Calculated properties

Task: estimate the revTPSS result for Ba₂ZnTeO₆ (Fm3̄m, no. 225).
Answer: E_form -2.04 eV/atom

Q: What does DFT-LDA give for Li₂GeO₃ (Cmc2₁, no. 36)?
A: The E_form is -2.20 eV/atom.

Task: estimate the PET-MAD-S 1.6 (machine-learned potential) result for LiCu₂Sn (P6₃/mmc, no. 194).
Answer: E_form -0.19 eV/atom

Task: estimate the MS2 result for ordered PtS₀.₅Se₁.₅ (P2/m, no. 10) (remark: doubtful: it includes the strain energy of another functional's geometry).
Answer: E_form -0.33 eV/atom

Q: What does PBE+D3 give for SbPO₄ (P2₁/m, no. 11) (remark: doubtful: it includes the strain energy of another functional's geometry)?
A: The E_form is -1.70 eV/atom.

Task: estimate the r2SCAN meta-GGA result for BiSbSeTe₂ (P2/m, no. 10) (remark: doubtful: it includes the strain energy of another functional's geometry).
Answer: E_form -0.27 eV/atom

Task: estimate the rev-vdW-DF2 result for a sheet of HfZrSeS5 (Pm) (1 layer) (remark: doubtful: it includes the strain energy of another functional's geometry).
Answer: E_form -1.30 eV/atom

Q: What does DFT (PBEsol) give for SnGe₄Si (P3m1, no. 156)?
A: The E_form is 0.06 eV/atom.

Task: estimate the PET-MAD-S 1.6 (machine-learned potential) result for Li₂Pd₃SN₈ (R3̄m, no. 166).
Answer: E_form 0.86 eV/atom

Task: estimate the PBE+D3(BJ) result for a sheet of Sn3GeSe8 (P-3m1) (1 layer).
Answer: E_form -0.21 eV/atom

Q: What does revPBE+D3(BJ) give for AlIn2Ga3P6 (Cm)?
A: The E_form is -0.34 eV/atom.

Task: estimate the r²SCAN+rVV10 result for HfPt₂Se₅Te (Cm, no. 8) (remark: doubtful: it includes the strain energy of another functional's geometry).
Answer: E_form -0.71 eV/atom

Task: estimate the MACE-MPA-0+D3(BJ) (machine-learned potential) result for BiSeCl (Pnma, no. 62).
Answer: E_form -0.81 eV/atom

As measured, AlN (P63mc) has a formation enthalpy of -318 kJ/mol (298 K, Kubaschewski thermochemical tables).
Task: estimate the RPBE result for layered hexagonal AlN (remark: doubtful: it includes the strain energy of another functional's geometry).
Answer: E_form -1.06 eV/atom

Task: estimate the DFT (PBE) result for Cs2TeSeO8 (I-4m2) (remark: doubtful: it includes the strain energy of another functional's geometry).
Answer: E_form -0.71 eV/atom

Task: estimate the PBE+SOC result for In₄AlSbAs₄ (P1, no. 1) (remark: doubtful: it includes the strain energy of another functional's geometry).
Answer: E_form -0.27 eV/atom

Task: estimate the DFT-LDA result for TiSiO₄ (P2, no. 3).
Answer: E_form -3.10 eV/atom

Q: What does MS2 give for Cd₄Zn₄Se₃Te₅ (Pm, no. 6) (remark: doubtful: it includes the strain energy of another functional's geometry)?
A: The E_form is -0.46 eV/atom.

Q: What does r²SCAN+D3(BJ) give for In₆Se₅S (Cm, no. 8)?
A: The E_form is -0.68 eV/atom.

Q: What does DFT (PBEsol) give for ZrTiN2 (C2/m)?
A: The E_form is -1.91 eV/atom.

Task: estimate the DFT (PBEsol) result for SiGe3N4O2 (P1) (remark: doubtful: it includes the strain energy of another functional's geometry).
Answer: E_form -0.88 eV/atom

Task: estimate the optB88-vdW result for a 2D slab of GeBiSbTe₄ (R3m, no. 160) (layer count 1).
Answer: E_form -0.10 eV/atom

Task: estimate the DFT (PBEsol) result for C2Si3 (Cm).
Answer: E_form 0.46 eV/atom

Task: estimate the r²SCAN+rVV10 result for CrTiHfN₃ (Imm2, no. 44) (remark: doubtful: it includes the strain energy of another functional's geometry).
Answer: E_form -1.66 eV/atom